Calculated properties

Within LDA, Ta₅SiC₆ (P31m) is found to have a formation energy per atom of -0.3 eV/atom.

ordered Sn₀.₅Si₀.₅O₂ (F4̄3m) was studied in PBE, where its Poisson's ratio (Voigt–Reuss–Hill average) equals 0.400, its longitudinal wave speed cL in a polycrystal equals 7.228 km s⁻¹, its polycrystalline transverse sound velocity equals 2.948 km s⁻¹ and its θD from the mean sound velocity equals 350.4 K.

Within PW91, WN (P6₃mc) is found to have a density of states within about 0.2 eV of the Fermi energy of 0.697 states/eV per atom.

LiGaSiO₄ (C2/m) was studied in r2SCAN, where its me* equals 0.43 m_0.

Within PBE+U, CdCr₂Al₂O₇ (C2/c) is found to have a formation energy per atom of -2.5 eV/atom.

LiS (P6̄2m) was studied in PET-OMat-S (machine-learned potential), where its formation energy per atom equals -0.9 eV/atom.

Within PBEsol, YLuO₃ (P3̄m1) (ε_biax = +0.5% in the (0001) plane) is found to have a strain perpendicular to the (0001) plane of -0.559 %.

Within r2SCAN, MgCdZn₂S₄ (Amm2) (ε_biax = +3.6% in the (010) plane) is found to have a hole eff. mass (directional harmonic avg.) of 0.475 m_0, an E_strained − E_unstrained of 20.32 meV per atom and an average in-plane stress (σxx + σyy)/2 (tensile > 0) of 4.231 GPa.

Ti₆GaAs (P6̄m2) (+2% (0001) biaxial strain, out-of-plane dimension fixed) was studied in LDA, where its theoretical Eg equals 0.0 eV.

Within RPBE, Li₆CdCl₈ (Fm3̄m) is found to have a me* of 0.55 m_0.

A 2D sheet of LiCuBr₂ (uniaxially strained in-plane by -0.5%, normal to a shortest lattice vector) was studied in HSE06+D3(BJ), where its theoretical Eg equals 4.1 eV.

A 2D sheet of SnSiS₂Se₂ (both in-plane lattice constants changed by +6%) was studied in PBEsol, where its E_strained − E_unstrained equals 73.48 meV per atom and its mean in-plane stress (σxx + σyy)/2 (negative in compression) equals 4.707 N/m.

Within PBE, BaNi2As2 (C2/m) is found to have an a-axis length of 12.33 angstrom, a b lattice parameter of 4.180 angstrom, a cell length c of 4.210 angstrom, a crystal density of 6.563 g/cm^3, a mean nearest-neighbour (NN) spacing of 2.566 angstrom and a conventional unit-cell parameter β of 109.4 degrees.

Ge₂ZrTiO₆ (I4mm) was studied in MACE-MPA-0 (machine-learned potential), where its atomic volume equals 14 Å^3/atom.

Within PBE, K₂PbSnI₆ (P4/mmm) is found to have a formation energy per atom of -1.0 eV/atom.

Within LDA, Ga₄Al₃As₇ (R3m) is found to have a me* of 0.05 m_0.

Si₂NbTa₂C₅ (Imm2) was studied in r2SCAN, where its formation energy per atom equals -0.1 eV/atom.

Within PBEsol, NbWO₄ (I4̄m2) is found to have a compression modulus of 220 GPa.

Within HSE06, Pb₄SnSe₅ (I4/mmm) (ε_biax = -1% in the (001) plane) is found to have a theoretical Eg of 0.4 eV.

Within LDA, Al2AsSb (R3m) (+1.5% biaxial strain in the (0001) plane, other dimensions held) (remark: without LO-TO splitting) is found to have an ω_max(Γ) of 351 cm^-1.

Ca₂TiGeO₆ (R3) was studied in PBEsol, where its theoretical Eg equals 3.1 eV.

A sheet of SnS2 was studied in PBE+D3(BJ), where its mean 2D Young's modulus equals 69.63 N/m.

Within PBE, ordered Si₀.₅Sn₀.₅ (P6₃mc) is found to have a ΔE relative to Cm of 30.39 meV per atom.

Sr2TiMnO6 (P4/mmm) (-1% uniaxial strain along [100]) was studied in PBEsol (remark: not the ground state), where its atomic volume equals 11 Å^3/atom.

KScTi₂O₆ (Amm2) was studied in PBEsol, where its formation energy per atom equals -3.0 eV/atom.

α-CsCl (Pm-3m) was studied in HSE06@PBE, where its theoretical minimum vertical band gap equals 6.493 eV. In the lab, it shows a band gap of 8.3 eV.

Pt₂PdNiSi₄ (Pm) (ε_biax = -1.2% in the (100) plane) was studied in PBE, where its a-axis length equals 5.556 angstrom, its b lattice parameter equals 3.501 angstrom, its cell length c equals 5.900 angstrom, its crystal density equals 9.660 g/cm^3, its mean nearest-neighbour (NN) spacing equals 2.384 angstrom and its shortest bond length from Si to its first coordination sphere equals 2.356 angstrom.

Fe₂Pt₂PdNi (Cm) (uniaxially strained by +2.4% along [100]) was studied in LDA, where its maximum distance from Pt to its first-shell neighbors equals 2.681 angstrom and its average strain perpendicular to the loading direction equals -0.757 %.

Cu₂In₂SnSb (P4̄m2) was studied in RPBE, where its formation energy per atom equals 0.1 eV/atom.

Within PBE, ordered Hf₀.₂₅Zr₀.₇₅N (Pm3̄m) (cell parameters taken from HfTi₃N₄) is found to have a density of states within about 0.2 eV of the Fermi energy of 0.269 states/eV per atom.

AlInMnNi (P4/mmm) (+3% (001) biaxial strain, out-of-plane dimension fixed) was studied in WC, where its density of states within about 0.2 eV of the Fermi energy equals 0.568 states/eV per atom, its spin polarization near EF equals -5.21 % and its highest spin moment of any atom equals 3.104 Bohr magnetons.

Ga₄As₃Bi (Pmm2) was studied in PBE+D3(BJ), where its density of states within about 0.2 eV of the Fermi energy equals 0.015 states/eV per atom.